BiGaOSc2 [P4/mmm] was studied in MACE-MPA-0 (machine-learned potential) (remark: doubtful: the cell and its end members may not have kept one structure), where its energy of mixing from Sc3GaO and Bi3GaO in the Pm-3m structure equals 67.66 meV/atom.
Within PET-MAD-S 1.6+D3(BJ) (machine-learned potential), Ga3InS2Te2 [P3m1] is found to have a lowest optical phonon at the zone centre (negative if imaginary) of 21.06 cm⁻¹.
Within rVV10, Mn8SeTe7 [P3m1] (on the lattice of Zn8SeTe7) is found to have a calculated band gap of 0.00 eV.
In2P2S2Se3Te3 [P1] was studied in r²SCAN+D4 (remark: doubtful: it includes the strain energy of another functional's geometry), where its formation energy equals -0.28 eV/atom.
Within SevenNet-0 (machine-learned potential), Ba2Rh2Zn [R-3m] (remark: doubtful: it relaxed to a cell whose proportions differ from the given one's by over 8%; without LO-TO splitting) is found to have a highest zone-center phonon of 220 cm-1.
yellow mercuric iodide [Cmc2_1] (at a pressure of 1 GPa) was studied in HSE06+D3, where its calculated band gap equals 2.76 eV. When HgI2 (β, Cmc21) at ambient pressure is measured, the band gap is 2.39 eV.
Within DFT-r2SCAN, wurtzite cadmium selenide (at a pressure of 0.5 GPa) is found to have a volume of 28.7 Å³/atom. In experiments on CdSe (P63mc) at ambient pressure, the volume is 28.05 Å³/atom (diffraction).
Within DFT-r2SCAN, Al4Ni5Si [P4/mmm] is found to have a formation energy of -0.62 eV/atom.
Within DFT-r2SCAN, CoNiRuSc3 [I4/mmm] is found to have a formation energy of -0.48 eV/atom.
Within DFT (LDA), PtB (platinum monoboride) [P-3m1] (remark: doubtful: it includes the strain energy of another functional's geometry) is found to have a formation energy of -0.19 eV/atom.
Within DFT-HSE06, Al3GeRu4 [P4/mmm] is found to have a volume of 13.2 Å³/atom.
Within DFT (LDA), NiAs-type niobium monosulfide [P6_3/mmc] (+3% biaxial strain parallel to (10-10)) (remark: without LO-TO splitting) is found to have a highest zone-center phonon of 372 cm-1.